[HSE06] BTi (Pnma), (010)-plane biaxial strain: -2.4%: volume = 10.0 Å³/atom; vs experiment: unstrained BTi (Pnma): volume = 10.67 Å³/atom (diffraction)
[GGA-PBEsol] Ca2O6SnZr (Pm): volume = 13.7 Å³/atom
[GGA-PBEsol] Ba6MoO12W (R-3): volume = 18.0 Å³/atom
[MACE-MPA-0 (machine-learned potential)] Ca2Ge (Fm-3m): volume = 30.5 Å³/atom; vs experiment: Ca2Ge (P63mc): volume = 31.39 Å³/atom (diffraction)
[r²SCAN] AgAlPtRu (F-43m) (remark: doubtful): volume = 15.2 Å³/atom
[GFN1-xTB (tight binding)] WRh7 (Fm-3m): volume = 14.4 Å³/atom
[rVV10] MoSe2 (C2/m), under an applied pressure of 1.5 GPa: volume = 20.9 Å³/atom
[r²SCAN] ramsdellite-type O2Ti: volume = 11.3 Å³/atom; vs experiment: volume = 11.43 Å³/atom (diffraction)